Within a learned potential, harmonic, on a structure that the potential relaxed and DFT didn't, Cs3AuTe2 (No. 63) (element: Cs) is found to have a lowest Γ-point optical phonon frequency from a machine-learned potential (negative if imaginary) of -5 cm-1, an ω_max(Γ) (MLIP, no LO-TO splitting) of 210 cm-1, a lowest vibrational wavenumber among modes that double the unit cell (machine-learned force field, negative when imaginary) of -10 cm-1, a frequency of the most unstable phonon mode with a machine-learned interatomic potential (negative, or 0 if all modes are stable) of -10 cm-1 and a highest phonon frequency from a machine-learned interatomic potential of 214 cm-1.

TaW2H8 (P4/mmm) (element: H) was studied in PET-MAD, harmonic (on a structure that the potential relaxed and DFT didn't), where its lowest Γ-point optical phonon frequency from a machine-learned potential (negative if imaginary) equals 109 cm-1, its ω_max(Γ) (MLIP, no LO-TO splitting) equals 1526 cm-1, its lowest vibrational wavenumber among modes that double the unit cell (machine-learned force field, negative when imaginary) equals 66 cm-1, its frequency of the most unstable phonon mode with a machine-learned interatomic potential (negative, or 0 if all modes are stable) equals 0 cm-1, its highest phonon frequency from a machine-learned interatomic potential equals 1551 cm-1 and its MLIP-predicted mean phonon wavenumber equals 945 cm-1.

Within a learned potential, harmonic, on a structure that the potential relaxed and DFT didn't, BaCd2P2 (No. 164) is found to have a lowest Γ-point optical phonon frequency from a machine-learned potential (negative if imaginary) of 73 cm-1, an ω_max(Γ) (MLIP, no LO-TO splitting) of 266 cm-1, a lowest vibrational wavenumber among modes that double the unit cell (machine-learned force field, negative when imaginary) of 43 cm-1, a frequency of the most unstable phonon mode with a machine-learned interatomic potential (negative, or 0 if all modes are stable) of 0 cm-1, a highest phonon frequency from a machine-learned interatomic potential of 295 cm-1 and a MLIP-predicted mean phonon wavenumber of 155 cm-1. When it is measured, the highest zone-centre phonon is 262 cm⁻¹ (powder, Raman).

Within a learned potential, harmonic, on a structure that the potential relaxed and DFT didn't, beta-Y2Si2O7 (C2/m) (element: Y) is found to have a lowest Γ-point optical phonon frequency from a machine-learned potential (negative if imaginary) of 116 cm-1, an ω_max(Γ) (MLIP, no LO-TO splitting) of 1100 cm-1, a lowest vibrational wavenumber among modes that double the unit cell (machine-learned force field, negative when imaginary) of 63 cm-1, a frequency of the most unstable phonon mode with a machine-learned interatomic potential (negative, or 0 if all modes are stable) of 0 cm-1, a highest phonon frequency from a machine-learned interatomic potential of 1175 cm-1 and a MLIP-predicted mean phonon wavenumber of 460 cm-1.

TiTcRuSb (No. 129) (element: Sb) was studied in a learned potential, harmonic, on a structure that the potential relaxed and DFT didn't, where its lowest Γ-point optical phonon frequency from a machine-learned potential (negative if imaginary) equals 131 cm-1, its ω_max(Γ) (MLIP, no LO-TO splitting) equals 307 cm-1, its lowest vibrational wavenumber among modes that double the unit cell (machine-learned force field, negative when imaginary) equals 89 cm-1, its frequency of the most unstable phonon mode with a machine-learned interatomic potential (negative, or 0 if all modes are stable) equals 0 cm-1, its highest phonon frequency from a machine-learned interatomic potential equals 326 cm-1 and its MLIP-predicted mean phonon wavenumber equals 201 cm-1.

ThWN3 (No. 221) was studied in PET-MAD, harmonic, on a structure that the potential relaxed and DFT didn't, where its lowest Γ-point optical phonon frequency from a machine-learned potential (negative if imaginary) equals -65 cm-1, its ω_max(Γ) (MLIP, no LO-TO splitting) equals 754 cm-1, its lowest vibrational wavenumber among modes that double the unit cell (machine-learned force field, negative when imaginary) equals -278 cm-1, its frequency of the most unstable phonon mode with a machine-learned interatomic potential (negative, or 0 if all modes are stable) equals -278 cm-1 and its highest phonon frequency from a machine-learned interatomic potential equals 982 cm-1.

Within a learned potential, harmonic, on a structure that the potential relaxed and DFT didn't, zinc selenite (No. 14) is found to have a lowest Γ-point optical phonon frequency from a machine-learned potential (negative if imaginary) of 48 cm-1, an ω_max(Γ) (MLIP, no LO-TO splitting) of 870 cm-1, a lowest vibrational wavenumber among modes that double the unit cell (machine-learned force field, negative when imaginary) of 34 cm-1, a frequency of the most unstable phonon mode with a machine-learned interatomic potential (negative, or 0 if all modes are stable) of 0 cm-1, a highest phonon frequency from a machine-learned interatomic potential of 901 cm-1 and a MLIP-predicted mean phonon wavenumber of 364 cm-1.

Within PET-MAD, harmonic (on a structure that the potential relaxed and DFT didn't), SrGa2Sn4 (No. 6) (element: Sr) is found to have a lowest Γ-point optical phonon frequency from a machine-learned potential (negative if imaginary) of 42 cm-1, an ω_max(Γ) (MLIP, no LO-TO splitting) of 216 cm-1, a lowest vibrational wavenumber among modes that double the unit cell (machine-learned force field, negative when imaginary) of 33 cm-1, a frequency of the most unstable phonon mode with a machine-learned interatomic potential (negative, or 0 if all modes are stable) of 0 cm-1, a highest phonon frequency from a machine-learned interatomic potential of 218 cm-1 and a MLIP-predicted mean phonon wavenumber of 119 cm-1.

Within PET-MAD, harmonic (on a structure that the potential relaxed and DFT didn't), LaPt2Ag3 (P6/mmm) (element: La) is found to have a lowest Γ-point optical phonon frequency from a machine-learned potential (negative if imaginary) of 38 cm-1, an ω_max(Γ) (MLIP, no LO-TO splitting) of 240 cm-1, a lowest vibrational wavenumber among modes that double the unit cell (machine-learned force field, negative when imaginary) of -8 cm-1, a frequency of the most unstable phonon mode with a machine-learned interatomic potential (negative, or 0 if all modes are stable) of -8 cm-1 and a highest phonon frequency from a machine-learned interatomic potential of 246 cm-1.

NaCo2As2 (No. 139) (element: Na) was studied in PET-OMat, harmonic, on a structure that the potential relaxed and DFT didn't, where its lowest Γ-point optical phonon frequency from a machine-learned potential (negative if imaginary) equals 115 cm-1, its ω_max(Γ) (MLIP, no LO-TO splitting) equals 305 cm-1, its lowest vibrational wavenumber among modes that double the unit cell (machine-learned force field, negative when imaginary) equals 27 cm-1, its frequency of the most unstable phonon mode with a machine-learned interatomic potential (negative, or 0 if all modes are stable) equals 0 cm-1, its highest phonon frequency from a machine-learned interatomic potential equals 316 cm-1 and its MLIP-predicted mean phonon wavenumber equals 182 cm-1.

Ca2TaO6H3 (P63cm) was studied in a learned potential, harmonic, on a structure that the potential relaxed and DFT didn't, where its lowest Γ-point optical phonon frequency from a machine-learned potential (negative if imaginary) equals 28 cm-1, its ω_max(Γ) (MLIP, no LO-TO splitting) equals 3520 cm-1, its lowest vibrational wavenumber among modes that double the unit cell (machine-learned force field, negative when imaginary) equals 20 cm-1, its frequency of the most unstable phonon mode with a machine-learned interatomic potential (negative, or 0 if all modes are stable) equals 0 cm-1, its highest phonon frequency from a machine-learned interatomic potential equals 3521 cm-1 and its MLIP-predicted mean phonon wavenumber equals 692 cm-1.

Ho5O7Cl (No. 166) was studied in a learned potential, harmonic, on a structure that the potential relaxed and DFT didn't, where its lowest Γ-point optical phonon frequency from a machine-learned potential (negative if imaginary) equals 19 cm-1, its ω_max(Γ) (MLIP, no LO-TO splitting) equals 534 cm-1, its lowest vibrational wavenumber among modes that double the unit cell (machine-learned force field, negative when imaginary) equals 5 cm-1, its frequency of the most unstable phonon mode with a machine-learned interatomic potential (negative, or 0 if all modes are stable) equals 0 cm-1, its highest phonon frequency from a machine-learned interatomic potential equals 601 cm-1 and its MLIP-predicted mean phonon wavenumber equals 289 cm-1.

Within a learned potential, harmonic, on a structure that the potential relaxed and DFT didn't, CuZn2InO4 (P-3m1) is found to have a lowest Γ-point optical phonon frequency from a machine-learned potential (negative if imaginary) of 58 cm-1, an ω_max(Γ) (MLIP, no LO-TO splitting) of 681 cm-1, a lowest vibrational wavenumber among modes that double the unit cell (machine-learned force field, negative when imaginary) of 26 cm-1, a frequency of the most unstable phonon mode with a machine-learned interatomic potential (negative, or 0 if all modes are stable) of 0 cm-1, a highest phonon frequency from a machine-learned interatomic potential of 694 cm-1 and a MLIP-predicted mean phonon wavenumber of 328 cm-1.

TlPdPSe4 (P42/mnm) (element: Tl) was studied in a learned potential, harmonic, on a structure that the potential relaxed and DFT didn't, where its lowest Γ-point optical phonon frequency from a machine-learned potential (negative if imaginary) equals 18 cm-1, its ω_max(Γ) (MLIP, no LO-TO splitting) equals 486 cm-1, its lowest vibrational wavenumber among modes that double the unit cell (machine-learned force field, negative when imaginary) equals 11 cm-1, its frequency of the most unstable phonon mode with a machine-learned interatomic potential (negative, or 0 if all modes are stable) equals 0 cm-1, its highest phonon frequency from a machine-learned interatomic potential equals 486 cm-1 and its MLIP-predicted mean phonon wavenumber equals 164 cm-1.

Ba2IrNbO6 (No. 225) was studied in PET-MAD, harmonic (on a structure that the potential relaxed and DFT didn't), where its lowest Γ-point optical phonon frequency from a machine-learned potential (negative if imaginary) equals 123 cm-1, its ω_max(Γ) (MLIP, no LO-TO splitting) equals 756 cm-1, its lowest vibrational wavenumber among modes that double the unit cell (machine-learned force field, negative when imaginary) equals 89 cm-1, its frequency of the most unstable phonon mode with a machine-learned interatomic potential (negative, or 0 if all modes are stable) equals 0 cm-1, its highest phonon frequency from a machine-learned interatomic potential equals 770 cm-1 and its MLIP-predicted mean phonon wavenumber equals 309 cm-1.

CsInSnTe4 (P2) (element: In) was studied in PET-OMAD, harmonic (on a structure that the potential relaxed and DFT didn't), where its lowest Γ-point optical phonon frequency from a machine-learned potential (negative if imaginary) equals 35 cm-1, its ω_max(Γ) (MLIP, no LO-TO splitting) equals 209 cm-1, its lowest vibrational wavenumber among modes that double the unit cell (machine-learned force field, negative when imaginary) equals 17 cm-1, its frequency of the most unstable phonon mode with a machine-learned interatomic potential (negative, or 0 if all modes are stable) equals 0 cm-1, its highest phonon frequency from a machine-learned interatomic potential equals 213 cm-1 and its MLIP-predicted mean phonon wavenumber equals 92 cm-1.

Within a learned potential, harmonic, on a structure that the potential relaxed and DFT didn't, ScMoO4 (No. 12) is found to have a lowest Γ-point optical phonon frequency from a machine-learned potential (negative if imaginary) of 55 cm-1, an ω_max(Γ) (MLIP, no LO-TO splitting) of 850 cm-1, a lowest vibrational wavenumber among modes that double the unit cell (machine-learned force field, negative when imaginary) of 26 cm-1, a frequency of the most unstable phonon mode with a machine-learned interatomic potential (negative, or 0 if all modes are stable) of 0 cm-1, a highest phonon frequency from a machine-learned interatomic potential of 892 cm-1 and a MLIP-predicted mean phonon wavenumber of 390 cm-1.

Within PET-MAD, harmonic, on a structure that the potential relaxed and DFT didn't, NaAg2As2 (No. 139) (element: Na) is found to have a lowest Γ-point optical phonon frequency from a machine-learned potential (negative if imaginary) of 17 cm-1, an ω_max(Γ) (MLIP, no LO-TO splitting) of 263 cm-1, a lowest vibrational wavenumber among modes that double the unit cell (machine-learned force field, negative when imaginary) of 22 cm-1, a frequency of the most unstable phonon mode with a machine-learned interatomic potential (negative, or 0 if all modes are stable) of 0 cm-1, a highest phonon frequency from a machine-learned interatomic potential of 263 cm-1 and a MLIP-predicted mean phonon wavenumber of 110 cm-1.

Within a learned potential, harmonic, on a structure that the potential relaxed and DFT didn't, K2NiP2 (No. 63) is found to have a lowest Γ-point optical phonon frequency from a machine-learned potential (negative if imaginary) of 86 cm-1, an ω_max(Γ) (MLIP, no LO-TO splitting) of 492 cm-1, a lowest vibrational wavenumber among modes that double the unit cell (machine-learned force field, negative when imaginary) of 50 cm-1, a frequency of the most unstable phonon mode with a machine-learned interatomic potential (negative, or 0 if all modes are stable) of 0 cm-1, a highest phonon frequency from a machine-learned interatomic potential of 493 cm-1 and a MLIP-predicted mean phonon wavenumber of 181 cm-1.

Within PET-MAD, harmonic (on a structure that the potential relaxed and DFT didn't), CsICl (No. 139) (element: Cs) is found to have a lowest Γ-point optical phonon frequency from a machine-learned potential (negative if imaginary) of 26 cm-1, an ω_max(Γ) (MLIP, no LO-TO splitting) of 193 cm-1, a lowest vibrational wavenumber among modes that double the unit cell (machine-learned force field, negative when imaginary) of 10 cm-1, a frequency of the most unstable phonon mode with a machine-learned interatomic potential (negative, or 0 if all modes are stable) of 0 cm-1, a highest phonon frequency from a machine-learned interatomic potential of 193 cm-1 and a MLIP-predicted mean phonon wavenumber of 80 cm-1.

Within a learned potential, harmonic, on a structure that the potential relaxed and DFT didn't, Na2LiPS4 (No. 121) is found to have a lowest Γ-point optical phonon frequency from a machine-learned potential (negative if imaginary) of 77 cm-1, an ω_max(Γ) (MLIP, no LO-TO splitting) of 559 cm-1, a lowest vibrational wavenumber among modes that double the unit cell (machine-learned force field, negative when imaginary) of 8 cm-1, a frequency of the most unstable phonon mode with a machine-learned interatomic potential (negative, or 0 if all modes are stable) of 0 cm-1, a highest phonon frequency from a machine-learned interatomic potential of 591 cm-1 and a MLIP-predicted mean phonon wavenumber of 240 cm-1.

Within a learned potential, harmonic, on a structure that the potential relaxed and DFT didn't, potassium hexafluoroarsenate(V) (No. 201) is found to have a lowest Γ-point optical phonon frequency from a machine-learned potential (negative if imaginary) of 5 cm-1, an ω_max(Γ) (MLIP, no LO-TO splitting) of 742 cm-1, a lowest vibrational wavenumber among modes that double the unit cell (machine-learned force field, negative when imaginary) of -29 cm-1, a frequency of the most unstable phonon mode with a machine-learned interatomic potential (negative, or 0 if all modes are stable) of -29 cm-1 and a highest phonon frequency from a machine-learned interatomic potential of 760 cm-1. Experimentally, KAsF6 (R-3) has a highest zone-centre phonon of 703 cm⁻¹ (powder, infrared absorption).

RbPtTl4Se2 (P4/mmm) (element: Rb) was studied in PET-MAD, harmonic (on a structure that the potential relaxed and DFT didn't), where its lowest Γ-point optical phonon frequency from a machine-learned potential (negative if imaginary) equals 27 cm-1, its ω_max(Γ) (MLIP, no LO-TO splitting) equals 147 cm-1, its lowest vibrational wavenumber among modes that double the unit cell (machine-learned force field, negative when imaginary) equals -7 cm-1, its frequency of the most unstable phonon mode with a machine-learned interatomic potential (negative, or 0 if all modes are stable) equals -12 cm-1 and its highest phonon frequency from a machine-learned interatomic potential equals 147 cm-1.

Within a learned potential, harmonic, on a structure that the potential relaxed and DFT didn't, zinc tin antimonide (No. 122) (element: Sb) is found to have a lowest Γ-point optical phonon frequency from a machine-learned potential (negative if imaginary) of 46 cm-1, an ω_max(Γ) (MLIP, no LO-TO splitting) of 211 cm-1, a lowest vibrational wavenumber among modes that double the unit cell (machine-learned force field, negative when imaginary) of 36 cm-1, a frequency of the most unstable phonon mode with a machine-learned interatomic potential (negative, or 0 if all modes are stable) of 0 cm-1, a highest phonon frequency from a machine-learned interatomic potential of 218 cm-1 and a MLIP-predicted mean phonon wavenumber of 131 cm-1.